Simulation summary

Compound  Space group  Case  Theory  Remark  Result  measured
MoCuKN2  P-4m2, tetragonal  ε_[100] = -1.5%, uniaxial  DFT (PBE)  -  density of states within about 0.2 eV of the Fermi energy 0.571 states/eV per atom; strain energy 1.841 meV atom⁻¹; uniaxial stress (+ tensile, − compressive) -2.049 GPa  -
Cd5S2Se2Te  I-4m2, tetragonal  -  Stillinger-Weber (force field)  -  V/N 28 A^3/atom  -
Fe2Pt3Ni3  P4mm  +2% biaxial strain in the (001) plane  DFT (PBEsol)  -  strain perpendicular to the (001) plane -2.637 %  -
NiCo5Fe4  P4/mmm, tetragonal  ε_[100] = +1.5%, uniaxial  r2SCAN meta-GGA  -  density of states within about 0.2 eV of the Fermi energy 0.512 states/eV per atom; spin polarization near the Fermi level -46.40 %; largest local spin magnetic moment μ_spin 3.000 μB; strain energy 1.419 meV atom⁻¹; uniaxial stress (+ tensile, − compressive) 2.640 GPa  -
Pb2ZrTiO6  I4/m  -  DFT (PBE)  doubtful  orientationally averaged effective hole mass (harmonic average) 0.736 m₀  -
BiSb3Se6  -  sheet, +2.25% biaxial strain in its plane  DFT (PBEsol)  -  electron affinity χ 5.3 eV  -
InSc2YN4  I4/mmm, tetragonal  -  DFT-LDA  -  computed minimum direct band gap 0.533 eV  -
ZnPbSe2  P-6m2, hexagonal  -  r²SCAN+rVV10  -  cell parameter a 4.026 Å; unit-cell edge length c 17.50 Å; mass per unit volume 5.821 g cm⁻³; average nearest-neighbour interatomic distance 2.580 Å  -
AlGaInSb3  P3m1, trigonal  under biaxial strain of +1% in the (0001) plane  DFT (PBE)  -  V/N 33 A^3/atom  -
Ce2NiSi3  P-6m2  +3% uniaxial strain along [11-20]  revTPSS  doubtful  density of states within about 0.2 eV of the Fermi energy 0.962 states/eV per atom  -
2H-SiC  P63mc  +1.5% biaxial strain in the (0001) plane, other dimensions held  DFT (PBEsol)  -  computed minimum direct band gap 3.664 eV  unstrained SiC (cubic, F-43m): smallest direct gap = 6.0 eV (300 K)
Ni2Co2As3P  Pmm2, orthorhombic  P = 10 GPa  DFT (PBEsol)  -  cell parameter a 3.462 Å; cell length b 4.842 Å; unit-cell edge length c 5.956 Å; mass per unit volume 8.166 g cm⁻³; average nearest-neighbour interatomic distance 2.292 Å; minimum first-shell distance around Ni 2.308 Å  -
AlGa3N2As2  Cm, monoclinic  -  DFT (PBE)  -  mean N-site bond distance (CN = 4) 2.098 Å  -
ordered WS1.5Se0.5  -  2D sheet, under an in-plane biaxial strain of +1.5%  GFN1-xTB (tight binding)  -  strain energy 5.536 meV atom⁻¹; average in-plane stress (tensile positive) 1.909 N/m  -
Ta4WMo3N8  C2/m  +2.25% biaxial strain in the (010) plane  r²SCAN+rVV10  -  density of states within about 0.4 eV of the Fermi energy 0.420 states/eV per atom  -
Ga2ScBN4  Pm, monoclinic  -  PET-MAD-S 1.6 (machine-learned potential)  -  E_form -0.9 eV per atom  -
ZnY2O4  R3m, rhombohedral  under biaxial strain of -4.5% in the (11-20) plane  DFT (PBE)  -  strain energy 25.36 meV atom⁻¹; avg. in-plane stress (+ = tension) -5.580 GPa  -
monoclinic WO3  P21/c  -  MACE-MPA-0 (machine-learned potential)  -  V/N 14 A^3/atom  volume = 13.22 Å³/atom (diffraction)
Ga3Lu  Pm-3m, cubic  ε_[111] = +4.5%, uniaxial  r2SCAN meta-GGA  without LO-TO splitting  highest optical phonon frequency at Γ 188 cm^-1  -
2H-tungsten telluride  -  -  rVV10  -  cell parameter a 3.597 Å; unit-cell edge length c 14.26 Å; mass per unit volume 9.126 g cm⁻³; average nearest-neighbour interatomic distance 2.768 Å; minimum first-shell distance around Te 2.768 Å; maximum distance from Te to its first-shell neighbors 2.768 Å  WTe2 (orthorhombic, Pmn21): density = 9.43 g/cm³ (298 K)
CoPtFeMn  Pmmm, orthorhombic  under biaxial strain of -1% in the (100) plane  DFT (PBEsol)  -  maximum distance from Mn to its first-shell neighbors 2.562 Å  -
PdPtFe2  Pmmm, orthorhombic  -  DFT (PBE)  -  computed Eg 0.0 eV  -
L11 PtCo  R-3m, rhombohedral  spin-polarized, FM  MS2  -  total magnetic moment per atom 1.0 Bohr magnetons per atom  PtCo (CuAu type, P4/mmm): saturation moment per atom = 1 μB (0 K, ordered state)
SnTiZr2S8  C2/m, monoclinic  under biaxial strain of +1.6% in the (100) plane  DFT (PBE)  -  maximum distance from Ti to its first-shell neighbors 2.468 Å; strain perpendicular to the (100) plane -1.504 %  -
SnSi2Ge3  C222, orthorhombic  -  GFN1-xTB (tight binding)  -  V/N 24 A^3/atom  -
InSe  -  sheet, +1% biaxial strain in its plane  PET-OMat-S (machine-learned potential)  without LO-TO splitting  highest optical phonon frequency at Γ 211 cm^-1  -
Re2VCsO8  P-3m1, trigonal  -  PBE+U  -  E_form -2.2 eV per atom  -
B6P  R-3m  +2% biaxial strain in the (10-10) plane, other dimensions held  HSE06@PBE  -  computed minimum direct band gap 3.444 eV  -
YScO3  P63/mmc  -  PET-MAD-S 1.6 (machine-learned potential)  -  V/N 14 A^3/atom  -
AgC12  P6/mmm, hexagonal  -  rev-vdW-DF2  -  lowest zone-centre optic mode frequency (negative when imaginary) -30.66 cm^-1  -
YSc2AlN4  I-4m2  -  DFT (PBEsol)  -  orientationally averaged effective hole mass (harmonic average) 0.324 m₀  -
SnHfSe2Te2  -  2D sheet, under an in-plane biaxial strain of +1.5%  DFT-LDA  -  density of states within about 0.2 eV of the Fermi energy 0.287 states/eV per atom  -